Relaxed structures from a DFT study of interstitial P in ZnS (F-43m)

They can include metastable forms and reference structures, such as a clean host or a free molecule. Learned potentials proposed many of the starting structures, and made any amorphous part.

A periodic cell (PS27Zn27, atomic moments summing to 0.6 μB), relaxed in r2SCAN with forces of up to 0.19 eV/Å left:
55
Lattice="-8.0852 0 8.0852 0 8.0852 8.0852 -8.0852 8.0852 0" pbc="T T T"
Zn -8.08 5.436 2.698
Zn -10.702 7.937 2.828
Zn -5.354 2.993 2.854
S -6.748 6.788 4.051
S -9.45 9.458 4.062
S -3.974 4.231 4.21
Zn -8.013 2.693 5.331
Zn -10.734 5.328 5.441
Zn -5.422 5.486 5.438
Zn -13.435 8.108 5.385
Zn -8.108 8.127 5.385
Zn -10.773 10.831 5.438
S -6.728 4.049 6.717
S -9.435 6.755 6.726
S -3.969 6.756 6.685
S -6.748 9.45 6.732
S -12.112 9.457 6.758
S -9.391 12.15 6.773
Zn -5.612 7.82 7.828
Zn -10.61 2.729 7.888
Zn -8.161 5.326 8.014
Zn -5.381 2.734 8.088
Zn -13.437 5.413 8.095
Zn -2.678 5.428 8.096
Zn -16.114 8.108 8.076
Zn -10.764 8.109 8.095
Zn -8.062 10.807 8.126
S -9.418 4.078 9.435
S -6.883 6.566 9.405
S -12.103 6.757 9.449
S -9.405 9.442 9.443
S -14.813 9.461 9.438
S -12.109 12.157 9.428
S -6.733 12.187 9.449
S -9.392 14.854 9.421
P -3.667 10.127 9.691
S -4.651 8.365 9.775
Zn -8.097 2.722 10.771
Zn -10.733 5.446 10.801
Zn -13.469 8.112 10.775
Zn -8.005 8.112 10.752
Zn -10.756 10.817 10.769
Zn -13.486 13.472 10.793
S -9.358 6.776 12.122
S -12.107 9.453 12.106
S -6.658 9.476 12.101
S -9.392 12.132 12.121
S -14.827 12.109 12.151
S -12.11 14.695 12.26
Zn -10.741 8.115 13.41
Zn -13.456 10.78 13.466
Zn -16.145 13.501 13.492
S -9.336 9.409 14.74
S -12.125 12.113 14.82
S -14.777 14.834 14.824

A periodic cell (PS27Zn27, atomic moments summing to 0.5 μB), relaxed in r2SCAN with forces of up to 0.16 eV/Å left:
55
Lattice="-8.0852 0 8.0852 0 8.0852 8.0852 -8.0852 8.0852 0" pbc="T T T"
Zn -10.744 8.083 2.688
Zn -8.011 10.734 2.724
S -6.627 6.707 3.924
S -4.016 4.06 3.969
S -9.412 9.459 3.989
Zn -7.845 8.145 5.153
Zn -2.686 2.726 5.334
Zn -5.316 5.404 5.341
Zn -5.439 10.733 5.304
Zn -5.395 0.027 5.386
P -9.459 7.564 6.578
S -6.694 4.06 6.654
S -4.011 6.761 6.69
S -6.698 9.443 6.703
S -12.243 9.589 6.679
S -9.429 12.138 6.703
S -9.844 5.681 7.161
Zn -8.067 0.032 8.04
Zn -13.427 5.403 8.031
Zn -2.686 5.414 8.047
Zn -5.385 8.082 8.038
Zn -8.059 10.808 8.032
Zn -5.426 2.784 8.085
Zn -10.883 8.434 8.133
Zn -2.708 10.749 8.092
Zn -7.917 5.144 8.24
S -12.062 6.782 9.34
S -6.763 6.752 9.4
S -14.788 9.435 9.4
S -4.05 9.38 9.432
S -6.699 12.137 9.38
S -12.13 12.181 9.423
S -9.411 14.838 9.387
S -9.411 3.887 9.543
S -9.401 9.56 9.487
Zn -10.747 5.411 10.703
Zn -13.393 8.086 10.682
Zn -5.381 10.788 10.742
Zn -8.05 13.494 10.694
Zn -5.383 5.461 10.764
Zn -8.11 8.114 10.758
Zn -10.787 10.853 10.78
S -9.427 6.74 12.094
S -12.116 9.443 12.071
S -6.724 9.43 12.086
S -9.376 12.144 12.059
S -14.8 12.157 12.089
S -12.105 14.829 12.146
Zn -10.944 13.221 13.316
Zn -8.08 5.403 13.443
Zn -10.76 8.124 13.423
Zn -8.072 10.793 13.432
S -9.417 9.456 14.785
S -12.252 11.959 14.799
S -14.812 14.823 14.796

A periodic cell (PS64Zn64, charge +2, atomic moments summing to 0.6 μB), relaxed in r2SCAN:
129
Lattice="-10.7802 0 10.7802 0 10.7802 10.7802 -10.7802 10.7802 0" pbc="T T T"
Zn -5.389 8.082 2.704
Zn -8.096 10.78 2.688
S -4.048 4.061 4.002
S -6.73 6.713 4.021
S -9.406 9.386 3.999
S -12.122 12.113 4.029
Zn -2.679 2.731 5.31
Zn -10.728 10.759 5.302
Zn -5.388 5.383 5.383
Zn -8.068 8.059 5.369
Zn -2.71 8.072 5.42
Zn -5.398 10.77 5.414
Zn -8.095 13.502 5.406
S -12.041 9.238 6.538
S -6.729 4.016 6.72
S -9.407 6.685 6.7
S -4.054 6.713 6.748
S -6.735 9.396 6.726
S -9.4 12.091 6.698
S -14.854 12.174 6.651
S -12.157 14.837 6.726
Zn -13.438 10.672 7.513
Zn -10.632 13.636 7.916
Zn -8.13 0.023 8.129
Zn -10.789 2.697 8.094
Zn -5.417 2.69 8.1
Zn -13.467 5.367 8.123
Zn -8.075 5.359 8.07
Zn -2.701 5.402 8.104
Zn -10.73 8.014 8.06
Zn -5.388 8.077 8.088
Zn -0.024 8.088 8.085
Zn -8.051 10.754 8.069
Zn -2.703 10.778 8.094
Zn -5.395 13.465 8.088
Zn -8.101 16.177 8.094
S -11.626 11.663 8.863
S -9.445 4.053 9.431
S -6.732 6.704 9.413
S -12.128 6.762 9.434
S -9.329 9.303 9.4
S -4.051 9.424 9.431
S -6.74 12.109 9.425
S -14.88 14.842 9.441
S -9.433 14.831 9.447
S -12.145 17.516 9.44
S -17.543 12.152 9.456
S -14.4 9.977 9.669
P -13.147 11.616 10.221
Zn -8.129 2.732 10.811
Zn -16.137 5.38 10.777
Zn -10.782 5.391 10.787
Zn -5.443 5.408 10.811
Zn -8.027 8.004 10.811
Zn -2.715 8.088 10.783
Zn -5.387 10.772 10.777
Zn -0.02 10.787 10.783
Zn -8.06 13.46 10.762
Zn -2.692 13.47 10.779
Zn -10.828 16.168 10.775
Zn -8.136 18.875 10.782
Zn -13.333 8.078 10.886
Zn -10.525 10.544 10.889
Zn -16.311 10.934 10.949
Zn -13.892 13.678 11.12
S -12.134 4.046 12.123
S -9.444 6.733 12.149
S -14.814 6.784 12.09
S -17.532 9.401 12.124
S -6.741 9.424 12.124
S -20.223 12.124 12.133
S -9.433 12.13 12.114
S -4.042 12.121 12.117
S -12.167 14.78 12.124
S -6.732 14.826 12.1
S -14.837 17.505 12.129
S -9.443 17.481 12.107
S -12.13 20.199 12.12
S -12.06 9.44 12.246
S -17.562 14.846 12.169
S -15.045 12.165 12.444
Zn -13.478 5.408 13.45
Zn -2.692 10.777 13.448
Zn -5.386 13.479 13.443
Zn -10.778 18.846 13.44
Zn -10.783 2.704 13.472
Zn -8.116 5.412 13.521
Zn -5.407 8.077 13.467
Zn -8.079 10.775 13.469
Zn -10.807 13.448 13.488
Zn -13.51 16.153 13.471
Zn -8.083 16.156 13.461
Zn -10.735 8.043 13.568
Zn -13.492 10.79 13.577
Zn -16.358 13.585 13.689
S -12.149 6.731 14.841
S -9.426 9.46 14.85
S -6.747 12.14 14.79
S -20.233 14.826 14.846
S -9.432 14.795 14.793
S -12.106 17.447 14.76
S -14.826 20.201 14.794
S -14.839 9.407 14.852
S -17.595 12.094 14.901
S -12.133 12.138 14.864
S -14.838 14.85 14.884
S -17.52 17.529 14.854
Zn -13.495 18.77 16.025
Zn -5.4 10.785 16.084
Zn -10.786 5.414 16.173
Zn -8.103 8.102 16.169
Zn -10.787 10.786 16.207
Zn -13.49 13.479 16.213
Zn -8.092 13.47 16.161
Zn -10.772 16.133 16.151
Zn -16.19 16.173 16.202
S -12.141 9.43 17.524
S -14.833 12.119 17.529
S -9.432 12.138 17.53
S -17.529 14.83 17.546
S -12.13 14.832 17.531
S -20.215 17.53 17.53
S -14.791 17.524 17.529
S -17.528 20.278 17.515
Zn -16.467 18.604 18.566
S -12.134 12.126 20.211
S -14.825 14.811 20.211
S -17.517 17.528 20.239
S -20.238 20.211 20.216

A periodic cell (PS27Zn27, charge +2, atomic moments summing to 0.6 μB), relaxed in r2SCAN with forces of up to 0.11 eV/Å left:
55
Lattice="-8.0852 0 8.0852 0 8.0852 8.0852 -8.0852 8.0852 0" pbc="T T T"
Zn -7.404 5.361 2.55
Zn -3.104 0.252 3.036
S -4.057 4.033 3.978
S -6.565 6.799 4.043
S -9.463 9.461 4.001
Zn -2.749 2.704 5.348
Zn -8.121 8.074 5.309
Zn -8.028 2.733 5.409
Zn -5.292 5.393 5.393
S -9.454 12.082 6.643
S -6.77 4.133 6.683
S -9.491 6.759 6.661
S -3.996 6.777 6.714
S -6.76 9.392 6.651
S -12.213 9.472 6.694
Zn -2.769 5.277 7.936
Zn -8.023 0.159 7.978
Zn -5.459 2.75 8.032
Zn -8.154 5.442 8.041
Zn -10.847 8.12 8.007
Zn -5.441 8.064 8.02
Zn -8.139 10.727 7.965
S -9.138 14.481 9.174
S -9.493 9.456 9.348
S -6.6 11.949 9.254
S -9.475 4.071 9.376
S -12.161 6.746 9.354
S -6.812 6.781 9.374
S -4.036 9.359 9.363
S -14.843 9.475 9.417
S -12.224 12.201 9.373
Zn -10.894 10.79 10.599
Zn -8.143 2.749 10.715
Zn -10.822 5.421 10.72
Zn -5.538 5.419 10.726
Zn -8.172 8.116 10.71
Zn -13.396 8.175 10.699
Zn -5.337 10.725 10.738
P -9.667 14.36 11.189
S -9.576 12.314 11.912
S -6.835 9.499 12.044
S -9.476 6.752 12.062
S -12.098 9.496 12.078
S -14.888 12.124 12.085
S -12.431 14.846 12.233
Zn -8.155 5.403 13.395
Zn -10.775 8.118 13.401
Zn -13.541 10.775 13.389
Zn -5.615 8.2 13.536
Zn -11.003 13.566 13.592
S -9.461 9.5 14.754
S -12.184 12.061 14.781
S -14.925 14.81 14.803
Zn -13.469 13.502 16.067
Zn -10.796 10.803 16.156

A periodic cell (PS27Zn27, atomic moments summing to 0.6 μB), relaxed in r2SCAN:
55
Lattice="-8.0852 0 8.0852 0 8.0852 8.0852 -8.0852 8.0852 0" pbc="T T T"
Zn -5.387 5.27 0.309
Zn -2.586 0.087 2.661
Zn -5.321 2.695 2.802
Zn -8.091 5.406 2.781
S -3.985 4.072 4.107
S -6.709 6.756 4.088
S -9.391 9.471 4.079
Zn -5.116 0.298 5.126
Zn -8.089 2.79 5.445
Zn -10.83 5.44 5.443
Zn -5.358 5.426 5.433
Zn -8.063 8.112 5.421
Zn -2.711 8.138 5.431
Zn -10.708 10.829 5.443
S -6.72 4.094 6.785
S -9.42 6.757 6.761
S -4.013 6.767 6.785
S -6.712 9.444 6.775
S -12.068 9.481 6.769
S -9.364 12.153 6.775
Zn -8.214 0.202 8.128
Zn -5.362 2.749 8.098
Zn -10.824 2.785 8.113
Zn -8.078 5.443 8.132
Zn -10.759 8.094 8.109
Zn -5.37 8.119 8.132
Zn -8.049 10.781 8.137
Zn -10.719 13.535 8.117
S -14.782 9.46 9.427
S -12.078 12.146 9.433
S -9.428 4.075 9.459
S -12.092 6.762 9.498
S -6.715 6.763 9.484
S -9.432 9.437 9.468
S -4.019 9.47 9.468
S -9.401 14.846 9.5
S -6.771 11.998 9.641
Zn -8.091 2.669 10.725
Zn -10.75 5.43 10.821
Zn -13.467 8.117 10.813
Zn -8.062 8.119 10.822
Zn -10.764 10.808 10.812
Zn -13.428 13.489 10.786
S -14.805 12.021 12.025
S -11.953 14.862 11.988
S -9.449 6.792 12.161
S -12.128 9.466 12.16
S -6.775 9.525 12.162
S -9.469 12.161 12.193
Zn -8.138 5.294 13.296
Zn -13.478 10.826 13.514
S -14.193 14.525 13.729
S -9.493 9.544 14.834
S -12.176 12.178 14.895
P -15.144 14.588 15.52

A periodic cell (PS27Zn27, charge +3), relaxed in HSE06:
55
Lattice="-8.0852 0 8.0852 0 8.0852 8.0852 -8.0852 8.0852 0" pbc="T T T"
Zn -2.712 2.713 0.027
P -6.28 7.191 0.925
Zn -2.766 0.043 2.726
Zn -5.385 2.671 2.722
Zn -8.042 5.464 2.66
Zn -2.657 5.334 2.818
Zn -0.193 2.879 2.869
Zn -5.429 8.283 3.204
S -4.088 4.077 4.053
S -6.771 6.753 4.138
S -9.445 9.433 4.057
Zn -8.032 2.806 5.327
Zn -0.173 5.295 5.285
Zn -10.712 5.488 5.324
Zn -5.306 0.129 5.352
Zn -2.67 2.777 5.363
Zn -2.726 8.103 5.417
Zn -5.414 10.812 5.415
Zn -5.388 5.412 5.462
Zn -8.117 8.134 5.468
S -12.082 9.525 6.695
S -6.729 9.469 6.743
S -6.752 4.068 6.775
S -9.447 6.766 6.772
S -4.05 6.783 6.751
S -9.44 12.163 6.783
Zn -5.311 2.783 8.011
Zn -10.731 8.22 7.998
Zn -5.308 13.044 8.016
Zn -2.763 5.412 8.088
Zn -8.062 5.462 8.094
Zn -5.399 8.127 8.096
Zn -0.478 8.2 8.054
Zn -8.103 10.765 8.082
S -12.278 6.863 9.298
S -14.713 9.288 9.345
S -9.457 4.101 9.418
S -6.741 6.784 9.435
S -9.446 9.453 9.444
S -4.044 9.464 9.43
S -6.748 12.082 9.453
S -12.162 12.158 9.45
S -9.515 14.831 9.47
Zn -10.715 10.898 10.728
Zn -5.4 5.467 10.756
Zn -8.063 8.137 10.755
S -9.449 6.808 12.121
S -6.748 9.443 12.147
S -14.811 12.175 12.138
S -9.385 12.211 12.086
S -12.161 14.849 12.147
S -12.012 9.588 12.187
S -9.484 9.578 14.713
S -12.004 12.1 14.706
S -14.686 14.955 15.011

A periodic cell (PS27Zn27, charge +2, net moment 1 μB), relaxed in HSE06:
55
Lattice="-8.0852 0 8.0852 0 8.0852 8.0852 -8.0852 8.0852 0" pbc="T T T"
Zn -2.763 2.774 0.01
P -7.045 7.428 0.568
Zn -0.084 2.744 2.739
Zn -5.392 2.772 2.682
Zn -8.087 5.385 2.707
Zn -2.902 0.075 2.835
Zn -5.248 8.017 2.772
S -4.006 4.075 4.024
S -6.749 6.763 4.006
S -9.428 9.409 4.018
Zn -5.27 0.213 5.305
Zn -8.04 2.752 5.341
Zn -2.603 2.78 5.347
Zn -5.398 5.411 5.335
Zn -2.777 8.073 5.31
Zn -10.765 5.423 5.372
Zn -0.029 5.392 5.375
Zn -8.074 8.094 5.392
Zn -5.426 10.776 5.39
S -6.735 4.069 6.699
S -9.418 6.738 6.712
S -4.074 6.748 6.717
S -6.75 9.443 6.731
S -11.989 9.487 6.696
S -9.408 12.192 6.776
Zn -5.305 2.751 7.901
Zn -2.89 5.267 8.046
Zn -8.066 5.425 8.057
Zn -10.703 8.108 8.07
Zn -5.417 8.107 8.076
Zn -8.07 10.792 8.082
Zn -13.288 5.289 8.161
Zn -1.213 8.014 8.158
S -14.665 9.378 9.299
S -9.396 4.035 9.389
S -12.011 6.735 9.441
S -6.748 6.755 9.418
S -9.411 9.462 9.431
S -4.077 9.468 9.421
S -6.74 12.173 9.404
S -12.234 12.051 9.458
S -9.859 14.612 9.682
Zn -10.686 5.387 10.801
Zn -5.441 5.411 10.755
Zn -8.064 8.122 10.756
Zn -10.766 10.796 10.754
S -9.387 6.784 12.148
S -12.138 9.48 12.109
S -6.731 9.484 12.097
S -14.842 12.126 12.126
S -9.447 12.126 12.124
S -12.229 14.795 12.186
S -9.574 9.531 14.713
S -12.123 12.124 14.76
S -14.564 14.91 14.808

A periodic cell (PS27Zn27, charge +1), relaxed in HSE06:
55
Lattice="-8.0852 0 8.0852 0 8.0852 8.0852 -8.0852 8.0852 0" pbc="T T T"
Zn -2.779 2.773 0.034
P -7.12 7.402 0.531
Zn -0.012 2.669 2.659
Zn -5.416 2.775 2.703
Zn -2.905 0.09 2.841
S -4.011 4.076 4.035
S -6.748 6.766 4.008
S -9.423 9.427 4.013
Zn -5.28 0.195 5.33
Zn -5.421 5.406 5.339
Zn -2.788 8.079 5.315
Zn -8.09 2.742 5.357
Zn -2.592 2.792 5.354
Zn -10.766 5.407 5.366
Zn -8.076 8.097 5.381
Zn -5.411 10.78 5.38
S -6.747 4.054 6.703
S -9.416 6.736 6.71
S -4.093 6.742 6.713
S -6.75 9.447 6.727
S -11.989 9.495 6.701
S -9.392 12.215 6.77
Zn -5.338 2.72 7.933
Zn -2.886 5.279 8.05
Zn -8.074 5.414 8.064
Zn -1.121 7.998 8.093
Zn -10.703 8.108 8.073
Zn -5.42 8.108 8.08
Zn -8.067 10.804 8.082
Zn -13.285 5.317 8.163
S -14.637 9.373 9.347
S -9.395 4.024 9.406
S -6.749 6.75 9.428
S -9.406 9.466 9.434
S -4.104 9.478 9.441
S -12.234 12.046 9.447
S -6.734 12.168 9.406
S -11.975 6.726 9.45
S -9.927 14.64 9.682
Zn -8.1 13.552 10.712
Zn -10.67 5.386 10.818
Zn -5.431 5.397 10.765
Zn -13.346 8.018 10.816
Zn -8.069 8.121 10.771
Zn -10.767 10.807 10.767
S -12.139 9.47 12.099
S -6.741 9.482 12.123
S -14.851 12.108 12.114
S -9.427 12.152 12.099
S -9.38 6.779 12.172
S -12.229 14.797 12.191
Zn -16.119 13.527 13.495
S -9.642 9.565 14.706
S -12.116 12.117 14.768
S -14.49 14.841 14.777

A periodic cell (PS27Zn27, charge -1), relaxed in HSE06:
55
Lattice="-8.0852 0 8.0852 0 8.0852 8.0852 -8.0852 8.0852 0" pbc="T T T"
Zn -0.36 0.35 0.315
Zn -5.361 2.677 2.69
Zn -0.007 2.658 2.659
Zn -2.906 0.07 2.92
S -4.003 4.032 4.016
S -6.703 6.72 3.956
S -9.431 9.437 4.057
Zn -8.063 2.757 5.311
Zn -5.35 5.41 5.329
Zn -8.053 8.053 5.326
Zn -10.74 10.813 5.402
Zn -5.434 0.126 5.48
S -6.702 4.06 6.687
S -9.406 6.704 6.676
S -3.98 6.719 6.694
S -6.684 9.379 6.671
S -12.072 9.474 6.747
S -9.369 12.104 6.678
S -7.74 14.538 7.916
Zn -8.057 5.391 8.046
Zn -10.746 8.06 8.041
Zn -5.343 8.058 8.046
Zn -8.014 10.773 8.018
Zn -5.347 2.757 8.06
Zn -2.645 10.718 8.082
Zn -10.629 13.54 8.053
S -9.401 4.019 9.391
S -12.074 6.666 9.355
S -6.687 6.705 9.403
S -9.365 9.396 9.368
S -4.038 9.415 9.423
S -14.769 9.495 9.411
S -6.613 12.028 9.377
S -12.041 12.136 9.373
S -9.743 14.886 9.723
Zn -7.994 13.558 10.523
Zn -10.748 5.386 10.746
Zn -13.451 8.033 10.658
Zn -10.713 10.768 10.714
Zn -13.408 13.439 10.741
Zn -8.04 8.064 10.752
S -12.044 9.339 12.011
S -14.721 11.962 11.98
S -9.347 12.149 11.994
S -9.363 6.672 12.08
S -6.724 9.443 12.099
S -12.224 14.777 12.229
Zn -16.037 13.348 13.301
Zn -10.709 8.034 13.417
Zn -13.391 10.676 13.376
Zn -10.72 13.427 13.376
P -14.414 14.448 14.47
S -9.419 9.474 14.722
S -11.944 11.928 14.687
Zn -13.243 13.277 16.044

A periodic cell (PS27Zn27, net moment 1 μB), relaxed in HSE06 with forces of up to 0.14 eV/Å left:
55
Lattice="-8.0852 0 8.0852 0 8.0852 8.0852 -8.0852 8.0852 0" pbc="T T T"
Zn -0.239 0.328 0.306
Zn -0.027 2.656 2.628
Zn -5.365 2.675 2.701
Zn -2.788 0.046 2.769
S -4.008 4.034 4.014
S -6.718 6.719 4.003
S -9.427 9.429 4.028
Zn -5.256 0.182 5.344
Zn -5.356 5.394 5.347
Zn -8.068 8.072 5.347
Zn -8.056 2.712 5.37
Zn -2.638 2.734 5.374
S -6.706 4.05 6.705
S -9.415 6.711 6.688
S -4.006 6.708 6.718
S -6.707 9.396 6.695
S -12.036 9.49 6.747
S -9.364 12.112 6.69
S -7.495 14.526 7.755
Zn -8.068 5.388 8.049
Zn -10.735 8.066 8.049
Zn -8.047 10.757 8.047
Zn -5.339 2.751 8.05
Zn -5.36 8.069 8.052
Zn -5.297 13.338 8.115
Zn -10.694 13.491 8.052
S -9.429 4.024 9.382
S -12.097 6.71 9.373
S -6.698 6.704 9.394
S -9.385 9.394 9.4
S -4.042 9.432 9.409
S -14.728 9.494 9.441
S -12.039 12.114 9.388
S -6.713 12.039 9.46
S -9.579 14.836 9.592
Zn -10.764 5.388 10.739
Zn -13.449 8.044 10.737
Zn -8.04 8.054 10.748
Zn -10.738 10.743 10.743
Zn -13.421 13.439 10.712
Zn -8.078 13.464 10.748
S -14.723 11.946 11.948
S -9.381 6.684 12.085
S -12.053 9.349 12.079
S -6.733 9.436 12.105
S -9.412 12.096 12.098
S -12.133 14.789 12.103
Zn -16.11 13.259 13.226
Zn -13.428 10.693 13.405
Zn -10.762 13.462 13.423
Zn -10.726 8.018 13.454
P -14.377 14.486 14.202
S -9.437 9.448 14.784
S -12.094 12.058 14.751
Zn -10.788 10.774 16.138

A periodic cell (PS27Zn27, charge -3), relaxed in HSE06 with forces of up to 0.10 eV/Å left:
55
Lattice="-8.0852 0 8.0852 0 8.0852 8.0852 -8.0852 8.0852 0" pbc="T T T"
Zn -8.189 5.493 2.733
Zn -10.615 8.098 2.702
S -4.073 4.051 3.939
S -6.744 6.796 4.019
S -9.373 9.473 4.06
Zn -5.39 0.137 5.275
Zn -8.007 2.719 5.289
Zn -2.726 2.751 5.308
Zn -5.382 5.392 5.304
Zn -8.029 8.156 5.417
Zn -10.536 5.527 5.536
Zn -5.526 10.575 5.469
S -6.71 4.073 6.71
S -4.062 6.713 6.691
S -12.139 9.528 6.722
S -9.489 12.141 6.704
S -9.277 6.846 6.873
S -6.769 9.352 6.918
Zn -5.357 2.787 8.112
Zn -2.717 5.403 8.086
Zn -10.775 8.205 8.09
Zn -8.167 10.834 8.145
Zn -7.929 5.449 8.193
Zn -5.381 7.951 8.222
S -4.556 11.762 8.382
S -9.408 4.024 9.248
S -12.221 6.813 9.181
S -14.87 9.452 9.316
S -9.409 14.867 9.342
S -3.912 9.164 9.446
S -9.473 9.45 9.509
S -12.11 12.176 9.505
S -7.08 12.227 9.502
S -6.598 6.607 9.649
Zn -10.946 5.326 10.448
Zn -5.34 10.925 10.405
Zn -8.186 2.704 10.639
Zn -13.512 8.057 10.609
Zn -8.049 8.049 10.75
Zn -10.809 10.835 10.908
Zn -13.087 13.201 11.45
S -9.556 6.673 11.938
S -12.223 9.328 12.027
S -6.699 9.513 11.984
S -15.061 11.97 12.092
S -9.378 12.189 12.166
S -11.882 15.105 12.251
Zn -8.192 5.373 13.325
Zn -10.833 8.023 13.332
P -12.416 12.439 13.567
S -9.467 9.433 14.628
S -14.963 14.942 14.594
Zn -13.281 13.593 15.4
Zn -8.131 8.131 16.038
Zn -10.798 10.677 16.015

A periodic cell (PS27Zn27, charge -2, net moment 1 μB), relaxed in HSE06 with forces of up to 0.14 eV/Å left:
55
Lattice="-8.0852 0 8.0852 0 8.0852 8.0852 -8.0852 8.0852 0" pbc="T T T"
Zn -2.482 2.504 0.044
Zn -0.635 0.509 0.615
Zn -2.968 0.084 2.967
S -6.672 6.747 3.941
S -3.984 4.041 3.984
S -9.441 9.432 4.052
Zn -8.037 2.768 5.269
Zn -5.321 5.428 5.31
Zn -8.051 8.059 5.305
Zn -10.743 10.801 5.379
Zn -5.508 0.09 5.52
S -6.664 4.069 6.655
S -9.39 6.701 6.655
S -3.953 6.748 6.668
S -12.063 9.448 6.707
S -6.663 9.365 6.658
S -9.363 12.072 6.666
Zn -5.29 2.764 8.031
Zn -8.018 5.403 8.016
Zn -10.735 8.054 8.022
Zn -5.317 8.06 8.048
Zn -8.005 10.751 8.006
Zn -10.562 13.584 8.008
S -7.993 14.657 8.025
S -12.063 6.662 9.341
S -14.647 9.465 9.325
S -12.018 12.141 9.344
S -9.36 4.078 9.367
S -6.656 6.698 9.393
S -9.359 9.388 9.363
S -4.057 9.421 9.443
S -6.644 12.056 9.361
S -9.94 14.684 9.918
Zn -7.988 13.615 10.495
Zn -8.109 2.544 10.6
Zn -13.402 8.072 10.645
Zn -10.715 5.398 10.717
Zn -8.019 8.054 10.738
Zn -10.703 10.793 10.709
Zn -13.394 13.401 10.743
Zn -5.372 10.788 10.751
S -12.025 9.362 12.018
S -14.751 11.92 11.951
S -9.331 12.156 11.995
S -9.336 6.66 12.067
S -6.699 9.439 12.073
S -12.289 14.753 12.301
Zn -16.014 13.311 13.301
Zn -10.657 8.065 13.39
Zn -13.368 10.713 13.384
Zn -10.731 13.39 13.39
S -9.315 9.448 14.617
P -14.608 14.522 14.634
S -11.916 11.902 14.765
Zn -13.274 13.286 16.018

A periodic cell (PS27Zn27, charge +3), relaxed in DD-RSH-CAM with forces of up to 0.20 eV/Å left:
55
Lattice="-8.0852 0 8.0852 0 8.0852 8.0852 -8.0852 8.0852 0" pbc="T T T"
Zn -2.707 2.716 0.024
P -6.291 7.188 0.931
Zn -2.77 0.041 2.73
Zn -5.385 2.666 2.726
Zn -8.032 5.472 2.651
Zn -2.671 5.347 2.806
Zn -0.176 2.863 2.853
Zn -5.417 8.285 3.206
S -4.09 4.08 4.051
S -6.768 6.754 4.141
S -9.441 9.429 4.054
Zn -8.031 2.811 5.322
Zn -0.156 5.31 5.301
Zn -10.706 5.487 5.318
Zn -5.312 0.124 5.362
Zn -2.664 2.779 5.359
Zn -2.722 8.103 5.413
Zn -5.41 10.816 5.412
Zn -5.389 5.408 5.466
Zn -8.12 8.13 5.472
S -4.048 6.786 6.749
S -12.082 9.528 6.694
S -6.725 9.471 6.739
S -6.754 4.064 6.78
S -9.454 6.765 6.779
S -9.438 12.165 6.786
Zn -5.316 2.772 8.016
Zn -10.74 8.217 8.004
Zn -0.483 8.204 8.043
Zn -5.302 13.04 8.011
Zn -2.766 5.408 8.089
Zn -8.064 5.459 8.095
Zn -5.398 8.126 8.095
Zn -8.104 10.76 8.082
S -12.301 6.866 9.31
S -14.724 9.273 9.349
S -9.457 4.104 9.42
S -6.741 6.784 9.435
S -9.45 9.45 9.445
S -4.041 9.467 9.426
S -6.745 12.079 9.452
S -12.167 12.153 9.451
S -9.519 14.834 9.469
Zn -10.71 10.903 10.728
Zn -5.401 5.464 10.758
Zn -8.065 8.135 10.757
S -9.447 6.805 12.12
S -14.812 12.177 12.136
S -9.373 12.222 12.075
S -6.751 9.439 12.151
S -12.002 9.598 12.188
S -12.167 14.848 12.153
S -9.486 9.588 14.701
S -11.994 12.102 14.698
S -14.697 14.95 15.027

A periodic cell (PS27Zn27, charge +2, net moment 1 μB), relaxed in DD-RSH-CAM with forces of up to 0.14 eV/Å left:
55
Lattice="-8.0852 0 8.0852 0 8.0852 8.0852 -8.0852 8.0852 0" pbc="T T T"
P -7.051 7.412 0.582
Zn -0.07 2.726 2.726
Zn -5.385 2.77 2.675
Zn -8.081 5.385 2.704
Zn -2.912 0.069 2.85
S -4.005 4.077 4.024
S -6.747 6.768 4.005
S -9.425 9.404 4.014
Zn -5.275 0.225 5.316
Zn -8.038 2.751 5.342
Zn -2.587 2.787 5.342
Zn -5.391 5.418 5.337
Zn -10.764 5.422 5.367
Zn -0.015 5.401 5.386
Zn -8.074 8.092 5.394
Zn -5.43 10.777 5.386
S -6.733 4.075 6.696
S -9.42 6.737 6.712
S -4.059 6.756 6.721
S -6.748 9.444 6.73
S -11.973 9.494 6.694
S -9.402 12.2 6.783
Zn -5.313 2.739 7.893
Zn -10.842 2.781 8.083
Zn -2.899 5.252 8.055
Zn -8.065 5.425 8.057
Zn -10.703 8.106 8.072
Zn -5.413 8.106 8.075
Zn -8.07 10.79 8.082
Zn -13.283 5.29 8.158
Zn -1.248 8.012 8.164
S -14.695 9.362 9.281
S -9.39 4.032 9.386
S -12.008 6.734 9.445
S -6.746 6.756 9.417
S -9.411 9.463 9.433
S -4.062 9.467 9.412
S -6.736 12.175 9.398
S -12.252 12.036 9.462
S -9.872 14.598 9.699
Zn -10.675 5.384 10.804
Zn -5.444 5.407 10.758
Zn -8.063 8.12 10.756
Zn -10.764 10.799 10.754
Zn -13.336 8.022 10.852
S -12.144 9.487 12.103
S -6.729 9.489 12.091
S -14.851 12.125 12.125
S -9.442 12.13 12.122
S -9.38 6.787 12.152
S -12.249 14.792 12.201
Zn -10.859 8.083 13.386
S -9.564 9.537 14.706
S -12.127 12.128 14.751
S -14.58 14.926 14.828
